How well do first-principles methods describe SrCu2O2 (I41/amd)?

Hole mobility at 300 K: calculated: AMSET without the carriers' screening of phonons (r2SCAN's bands fitted to HSE06's, with spin-orbit coupling) 3 cm²/(V s) | measured: 0.46 cm²/(V s) (p-type, activated transport)
Density: calculated: r2SCANh 5.63 g/cm³; DFT-PBE 5.392 g/cm³; optB86b-vdW 5.61 g/cm³; r2SCAN+rVV10 5.71 g/cm³; HSEsol 5.76 g/cm³; PBE0 5.54 g/cm³; r2SCAN+U 5.64 g/cm³; DFT-PBEsol 5.73 g/cm³; DFT-HSE06 5.513 g/cm³; DFT-r2SCAN 5.61 g/cm³; B3LYP 5.3 g/cm³ | measured: 5.51 g/cm³ (single crystal, direct density measurement); 5.54 g/cm³ (single crystal, X-ray density, X-ray diffraction)
Lattice constant a: calculated: r2SCAN+D3 5.406 Å; r2SCAN+D4 5.427 Å; DFT-PBE 5.544 Å; LAK 5.562 Å; BLYP 5.695 Å; vdW-DF2 5.697 Å; B3LYP 5.618 Å; DFT (LDA) 5.328 Å; optB86b-vdW 5.446 Å; DFT-r2SCAN 5.458 Å; HSE06+D3 5.348 Å; PBE0 5.494 Å; DFT-HSE06 5.499 Å; DFT-PBEsol 5.419 Å | measured: 5.48 Å (single crystal, X-ray diffraction)
Band gap: calculated: LC-ωPBE, on the r2SCAN structure 7.73 eV; GW (G₀W₀@PBEsol) 2.52 eV; DD-RSH-CAM with spin-orbit coupling, on the r2SCAN structure 4.15 eV; PBEsol-1/2, on the r2SCAN structure 2.67 eV; B3LYP 3.74 eV; GW (G₀W₀@r2SCAN) 2.52 eV; DFT-r2SCAN 2.12 eV; DFT (LDA) 1.75 eV; DFT-PBE 1.78 eV; DFT-PBEsol 1.73 eV; vdW-DF2 1.76 eV; revPBE+D3 1.72 eV; DD-r2SCANH with spin-orbit coupling 3.53 eV; DFT-HSE06 3.19 eV | measured: 3.3 eV (298 K); 3.2 eV (p-type); 3.34 eV (optical gap, at an unstated temperature, by spectroscopic ellipsometry, on a polycrystal)
Lattice constant c: calculated: r2SCANh 9.796 Å; revPBE 9.852 Å; DFT-PBE 9.862 Å; BLYP 9.83 Å; DFT-HSE06 9.833 Å; DFT (LDA) 9.653 Å; vdW-DF-cx 9.831 Å; PBE0 9.795 Å; DFT-r2SCAN 9.843 Å; optB88-vdW 9.866 Å; RPBE 9.866 Å; DFT-PBEsol 9.751 Å; optB86b-vdW 9.851 Å; AM05 9.748 Å | measured: 9.82 Å